marcasite iron ditelluride / OFR2 / calculated E_gap 0.3 eV [lab value: band gap 0.92 eV (marcasite, polycrystal, thermal gap, from data above 600 K)]
NaAsSe2 [Pbca], on the r2SCAN+rVV10 structure / PBE0 / calculated E_gap 2.3 eV [lab value: NaAsSe2 (Pc): band gap 1.75 eV (powder, optical absorption edge)]
monoclinic In₂Na₂SiS₆ [Cc], geometry: r2SCAN / G₀W₀@HSE06 / calculated E_gap 4.4 eV [lab value: band gap 3.27 eV (monoclinic)]
orthorhombic chromium hexacarbonyl (CrC₆O₆) [Pnma] / r2SCANh / calculated E_gap 4.6 eV
monoclinic ZnCs₂Ge₃S₈ [P2₁/c], cell and ions relaxed in r2SCAN+rVV10 / G₀W₀@r2SCAN, plus r2SCAN's shift by spin-orbit coupling (remark: it relaxed far from the starting structure) / calculated E_gap 3.9 eV [lab value: ZnCs2Ge3S8 (phase not stated): band gap 3.32 eV]
wurtz-kesterite SnZnLi₂Se₄ / BLYP / calculated E_gap 1.3 eV [lab value: band gap 2.0 eV (powder, diffuse reflectance)]
rock-salt chromium nitride [Fm-3m], geometry: r2SCAN / HSE / calculated E_gap 1.5 eV
β-MnS [F-43m] / r²SCAN / calculated E_gap 2.1 eV
monoclinic sodium triborate (NaB₃O₅) [P2₁/c] / PBE0 / calculated E_gap 7.8 eV
rhombohedral triniobium octabromide (Nb₃Br₈) [R-3m] / HSE / calculated E_gap 1.2 eV [lab value: optical gap 0.37 eV (layer-dimerized low-temperature phase, single crystal, FTIR transmission spectroscopy)]
orthorhombic antimony sulfobromide (SbSBr) [Pnma], cell and ions relaxed in r2SCAN+rVV10 / PBE0 / calculated E_gap 3.0 eV [lab value: optical gap 2.2 eV (approximate, light absorption)]
CsYZnSe3 [Cmcm], on the r2SCAN+rVV10 structure / G₀W₀@r2SCAN, plus r2SCAN's shift by spin-orbit coupling / calculated E_gap 3.7 eV [lab value: band gap 2.29 eV ((001) face, optical)]
tetragonal CsO2 [I4/mmm] / r²SCAN / calculated E_gap 0.3 eV
antifluorite magnesium stannide / r²SCAN / calculated E_gap 0.2 eV [lab value: band gap 0.21 eV (antifluorite, 298 K)]
orthorhombic HgBaSe₂ [Pmc2₁] / HSE06+D3 / calculated E_gap 1.6 eV [lab value: band gap 1.56 eV (optical diffuse reflectance spectroscopy)]
orthorhombic indium(I) bromide (InBr) [Cmcm] / HSE / calculated E_gap 1.8 eV [lab value: band gap 2.13 eV (an indirect exciton gap, at 2 K, by wavelength-modulated absorption, on a single crystal)]
layered LiCoO2 [R-3m] / r2SCAN0 / calculated E_gap 5.8 eV
huntite-type gadolinium iron borate / HSE06+D3 / calculated E_gap 3.8 eV
zinc-blende AlAs [F-43m] / HSE / calculated E_gap 2.1 eV [lab value: band gap 2.1 eV (zinc blende, photoresponse of surface barrier contact)]
RbCuZrSe3 [Cmcm], on the r2SCAN+rVV10 structure / HISS / calculated E_gap 1.3 eV [lab value: band gap 0.95 eV (diffuse reflectance)]
cubic SrF2 [Fm-3m], on the r2SCAN structure / G₀W₀@PBE / calculated E_gap 10.8 eV
alpha-GeSe [Pnma] / PBE0 / calculated E_gap 2.0 eV [lab value: band gap 1.0 eV (single crystal, optical absorption)]
chalcopyrite zinc germanium arsenide, geometry: r2SCAN / DD-r2SCANH with spin-orbit coupling / calculated E_gap 0.9 eV [lab value: band gap 1.15 eV (chalcopyrite, at Γ)]
zinc-blende ZnSe [F-43m] / HSE / calculated E_gap 2.3 eV [lab value: band gap 2.58 eV (298 K, direct)]